- ordered MgS₀.₅Se₀.₅ (C2/m), neutral Se vacancy defect, under -2.4% of biaxial strain in the (11-20) plane ({110} on the underlying cubic axes), 72-atom cell: DFT (PBE) theoretical maximum bandgap in the neighbourhood of the Fermi energy 1.043 eV, theoretical energy gap between occupied and unoccupied states 1.043 eV
- magnesium manganese nitride (Mg₂Mn₂N) (Cmmm), Cu dopant on a Mn site (12-fold site), 1 in 12: DFT (PBEsol) (remark: doubtful: it includes the strain energy of another functional's geometry) substitution energy -1.34 eV
- manganese iron telluride (MnFeTe₂) (P3̄m1), (112̄0)-oriented surface, 6.1 Å film: DFT (PBEsol) (remark: doubtful) N(E) within ~0.2 eV of E_F 0.662 states/eV per atom, spin polarization ratio near the Fermi energy -17.35 %
- ordered In₀.₇₅Al₀.₁₂₅Ga₀.₁₂₅As₀.₅Sb₀.₅ (Pm): PBEsol0 (remark: doubtful: it includes the strain energy of another functional's geometry) excess enthalpy over a mechanical mixture of R3m In₃GaAs₂Sb₂ and R3m In₃AlAs₂Sb₂ 0.447 meV atom⁻¹
- KNbO₃ (potassium niobate) (Pm): DFT (PBEsol) lattice parameter a 3.970 Å, length of lattice vector b 3.970 Å, lattice parameter c 4.060 Å [observed: KNbO3 (Pm): a = 4.05, b = 3.992, c = 4.021 Å (nanostructure, on the paper's own axes)]
- corundum-type indium sulfide, (0001)-oriented surface, 8.9 Å film: DFT-LDA valence band maximum below the vacuum level 6.99 eV
- rock-salt HfN (Fm-3m), (001) surface, 6.8 Å film: r2SCAN meta-GGA WF 2.16 eV [observed: HfN (Fm-3m): work function = 3.7 eV]
- SnGeSeTe (R3m), (11-20) surface, 4.2 Å film: HSE06@PBE valence band maximum below the vacuum level 5.08 eV
- PbSnSeTe (R3m), (112̄0)-oriented surface, 8.7 Å film: DFT (PBEsol) valence band maximum below the vacuum level 4.61 eV
- InGaS2 (R3m), sheet, 2 layers: PBE+D3(BJ) cleavage energy E_cl 0.30 J/m2
- tin lead telluride (Sn₃PbTe₄) (Pm3̄m): DFT (PBE) volume per atom 33.6 A^3/atom
- magnesium platinum mercury silicide (MgPtHgSi) (P6₃mc), Al dopant on a Hg site, 1 in 8: DFT-LDA N(E) within ~0.4 eV of E_F 0.358 states/eV per atom
- orthorhombic nickel monosilicide (Pnma): DFT (PBE) N(E) within ~0.2 eV of E_F 0.260 states/eV per atom
- ordered SrHf₀.₅Zr₀.₅O₃ (I4/m): DFT (PBE) hole effective mass (harmonic mean over directions) 2.241 m₀
- ordered YTa₀.₅Nb₀.₅O₄ (P1): GW (G₀W₀@PBEsol) theoretical bandgap 4.24 eV
- O3-sodium cobalt oxide, (112̄0)-oriented surface, 5.8 Å film: PBE+U valence band maximum below the vacuum level 3.54 eV
- AgCu2Al3 (C2), (100) surface, 9.1 Å film: r2SCAN meta-GGA (remark: doubtful: it includes the strain energy of another functional's geometry) surface energy σ 0.58 J/m2
- Zr₃Te₂S (R32): DFT (PBE) (remark: doubtful: differences from other cells or methods may come from unequal k-meshes, smearings or other settings) bulk modulus B_0 104 GPa
- Hg2SeTe (P3m1), (11-20) surface, 6.9 Å film: WC valence band maximum below the vacuum level 5.35 eV
- ordered In₀.₅Al₀.₅N (R3m), (112̄0)-oriented surface, 8.3 Å film: PBEsol+D3 (remark: doubtful: it includes the strain energy of another functional's geometry) surface energy σ 1.83 J/m2
- PbBr₂ (lead bromide) (Cmce), 2D sheet, 3 layers: DFT-LDA cleavage energy E_cl 0.12 J/m2
- ordered In₀.₂₅Al₀.₂₅Ga₀.₅P (Cm): DFT (PBEsol) theoretical bandgap 1.18 eV
- manganese zinc telluride (MnZnTe₂) (P4̄m2): revTPSS maximum site-projected spin moment 4.057 μ_B
- Sb₂SeTe₂ (P1), neutral O interstitial, 30-atom cell: r2SCAN+D3(BJ) greatest distance moved by any host atom 0.563 Å